Simulation summary

B1 rubidium bromide by DFT (PBEsol) → calculated band gap Eg 4.22 eV; vs observed: optical gap = 6.6 eV (lowest absorption peak)
HfSi5N8 (space group I-4, tetragonal), ε_[001] = -0.8%, uniaxial by PBE0@PBE → calculated band gap Eg 5.53 eV
LaAlO3 (lanthanum aluminum oxide) (space group I4/mcm, tetragonal) by r2SCAN meta-GGA → calculated band gap Eg 4.08 eV; vs observed: LaAlO3 (amorphous): band gap = 5.6 eV
CsBiF4 (space group R-3m, rhombohedral), +2.25% shear, axes [0001] and [1-100] by HSE06@PBE → calculated band gap Eg 6.03 eV
ε-iron monosilicide (space group P2_13, cubic) by HSE06 hybrid DFT (remark: doubtful: the step to a band edge, which was taken from another method's bands, may not hold here) → calculated band gap Eg 1.08 eV; vs observed: band gap = 0.05 eV (B20, at low temperature, approximate)
Ge2SeTe (space group R-3m), at 1.5 GPa by B3LYP → calculated band gap Eg 1.03 eV
Ga3Al2B3N8 (space group Pmm2, orthorhombic) by HSE06@PBE → calculated band gap Eg 3.05 eV
HfSSe (space group P3m1, trigonal), uniaxial [0001] strain of -4.5%, laterally clamped by HSE06@PBE → calculated band gap Eg 1.14 eV
SiO2 (silicon dioxide) (space group C2, monoclinic), (001) plane strained biaxially by +2% by HSE06@PBE → calculated band gap Eg 7.32 eV; vs observed: unstrained SiO2 (amorphous, fused silica): band gap = 9.0 eV (298 K)
In2AlAs2Sb (space group Imm2, orthorhombic), (010) plane strained biaxially by +1.2% by HSE06 hybrid DFT → calculated band gap Eg 0.77 eV
marcasite ruthenium diphosphide by HSE06 hybrid DFT → calculated band gap Eg 1.06 eV; vs observed: optical gap = 0.8 eV (single crystal, 298 K, contains 0.85 wt% Sn from flux, optical absorption edge)
SnSiSSe3, ultrathin sheet, lattice fixed to that of SnGeSSe3 by r2SCAN meta-GGA → calculated band gap Eg 0.63 eV
CoPt2Cu (space group P-6m2) by DFT (PBEsol) → calculated band gap Eg 0.00 eV
W4Se5Te3 (space group P3m1) by DFT (PBE) (remark: doubtful: the gap is so narrow that the bands may be crossed or inverted) → calculated band gap Eg 0.14 eV
CsCl-type CsBr (space group Pm-3m) by HSE06@PBE → calculated band gap Eg 5.74 eV; vs observed: band gap = 7.3 eV
K4P3I3 (space group Cm) by DFT (PBE) → calculated band gap Eg 1.92 eV
SnSiC2 (space group P3m1, trigonal), (0001) plane strained biaxially by -1.5% by RPBE+D3 → calculated band gap Eg 1.55 eV
TaVC2 (space group R-3m, rhombohedral) by TPSS → calculated band gap Eg 0.00 eV
Nb2O5 (space group Pbam) by DFT (PBEsol) → calculated band gap Eg 2.38 eV; vs observed: Nb2O5 (orthorhombic, Pbam): band gap = 3.5 eV
LaPdGa2 (space group Cmmm, orthorhombic), uniaxial [001] strain of -3%, laterally clamped by DFT (PBE) → calculated band gap Eg 0.00 eV
antifluorite diberyllium carbide by GW (G0W0@PBE) → calculated band gap Eg 1.93 eV
HfTiO4 (space group P21) by HSE06 hybrid DFT → calculated band gap Eg 4.02 eV; vs observed: HfTiO4 (orthorhombic, Pbcn): optical gap = 3.42 eV (film, annealed, indirect allowed transition, XPS Hf:Ti 0.38:0.62, optical absorption)
Ga5As4Sb (space group Cm, monoclinic) by GLLB-SC → calculated band gap Eg 0.47 eV
AgCuAl3 (space group Cm, monoclinic) by DFT (PBE) → calculated band gap Eg 0.00 eV
SrHfCO (space group P3m1, trigonal) by WC → calculated band gap Eg 1.39 eV
MoReS2Se2 (space group R3m, rhombohedral) by PBE+D3(BJ) → calculated band gap Eg 0.00 eV
AgSbF2Br2 (space group Pmn2_1, orthorhombic) by PBE+D3(BJ) → calculated band gap Eg 1.95 eV
MgCa2TeO6 (space group Fm-3m) by r2SCAN meta-GGA → calculated band gap Eg 3.82 eV
AgCuCl2 (space group P3m1, trigonal), (0001) plane strained biaxially by +2.4% by DFT-LDA → calculated band gap Eg 0.19 eV
LaScO3 (lanthanum scandium oxide) (space group P3m1, trigonal) by HSE06 hybrid DFT → calculated band gap Eg 5.13 eV; vs observed: LaScO3 (Pnma): band gap = 6.0 eV (onset of optical conductivity)
Hg2ZnCd3SSe5 (space group P3m1, trigonal) by DFT (PBE) → calculated band gap Eg 0.00 eV
Cu2H2OS (space group Pm, monoclinic), (001) plane strained biaxially by +1.6% by HSEsol → calculated band gap Eg 1.30 eV